Simulation summary

| crystal | symmetry | case | lab value | theory | remark | result |
|---|---|---|---|---|---|---|
| wurtzite HgTe | P6_3mc | lattice fixed to that of CdTe | unstrained HgTe (zincblende, F-43m): bulk modulus = 43 GPa | PBEsol | - | bulk modulus 46 GPa |
| SrNbO2Se | P4/mmm | - | - | AM05 | - | density of states within about 0.2 eV of the Fermi level 0.324 states/eV per atom |
| ZrSi3O8 | Pmmm | - | - | PET-OMat-S+D3(BJ) (machine-learned potential) | - | volume 9.3 Å³/atom |
| WMo7N8 | P-6m2 | -0.8% (0001) biaxial strain | - | PBE | - | density of states within about 0.4 eV of the Fermi level 0.405 states/eV per atom; energy relative to the unstrained cell 3.211 meV/atom; mean in-plane stress, positive in tension -5.929 GPa |
| Ge6SeTe5 | Cm | -2% (001) biaxial strain | - | r2SCAN | - | longest distance from Ge to its first shell of neighbours 3.272 Å; strain normal to the (001) plane 1.961 % |
| HgZnSTe | P3m1 | - | - | PBE+D4 | - | formation energy -0.34 eV/atom |
| PbZnSeTe | Pmm2 | - | - | PBE+D3(BJ) | without LO-TO splitting | highest zone-center phonon frequency 205 cm-1 |
| PdSe | P6_3/mmc | - | - | SevenNet-l3i5 (machine-learned potential) | - | formation energy -0.25 eV/atom |
| RuNb3O8 | Immm | - | - | PBE | - | density of states within about 0.4 eV of the Fermi level 0.288 states/eV per atom |
| Ag3CuCo2Sn2 | Amm2 | uniaxial strain ε = -3% along [100] | - | PBEsol | - | lattice constant a 4.368 Å; lattice constant b 5.958 Å; lattice constant c 9.481 Å; density 9.993 g/cm³; mean distance to the nearest neighbour 2.667 Å; shortest distance from Co to its first shell of neighbours 2.629 Å |
| SnSi3O8 | Immm | +3% biaxial strain in the (010) plane | - | rigid-ion Morse (force field) | - | volume 9.6 Å³/atom |
| Ta2Nb5VN8 | P3m1 | - | - | r2SCAN | - | density of states within about 0.4 eV of the Fermi level 0.354 states/eV per atom |
| Cd4HgS5 | R3m | - | - | PBEsol | - | formation energy -0.53 eV/atom |
| ZrSi3C4 | P3m1 | - | - | PBE | - | hole mass (harmonic mean over directions) 2.132 m_e |
| Cd2HgZnS4 | P3m1 | ordering with P3m1 symmetry, 30% of pairs unlike | - | Stillinger-Weber (force field) | - | bulk modulus 73 GPa |
| MgZn3O4 | P3m1 | +1% (11-20) biaxial strain | MgZn3O4 (alloy, P63mc): band gap = 3.83 eV (film, optical absorption) | HSE06@PBE | - | computed band gap 2.92 eV |
| PtNi | R-3m | - | Ni0.5Pt0.5 (alloy, Fm-3m): saturation moment per atom = 0.22 μB (average moment per atom) | optB88-vdW | - | net magnetic moment 0.50 μB/atom |
| Li2TaNbO6 | R-3 | -1% (0001) biaxial strain | - | PBEsol | - | strain normal to the (0001) plane 0.728 % |
| Cs2MnNiI6 | P-3m1 | uniaxial strain ε = -1.2% along [1-100] | - | PBE | - | net magnetic moment 0.30 μB/atom |
| HfZrO4 | P21 | - | - | PBE | doubtful: it includes the strain energy of another functional's geometry | formation energy -3.51 eV/atom |
| L12 PtCu3 | - | - | - | PBEsol | - | volume 12.3 Å³/atom |
| Mo2FeB2 | P4/mbm | uniaxial strain ε = -1% along [100] | unstrained Mo2FeB2 (P4/mbm): volume = 10.60 Å³/atom (diffraction) | SevenNet-0 (machine-learned potential) | - | volume 10.5 Å³/atom |
| clinoenstatite (MgSiO3) | - | +1.6% (010) biaxial strain | - | PBEsol | doubtful | hole mass (harmonic mean over directions) 5.775 m_e |
| Sn2GeSiO8 | P2/m | -1% (001) biaxial strain | - | PBEsol | - | static dielectric constant 13.1 |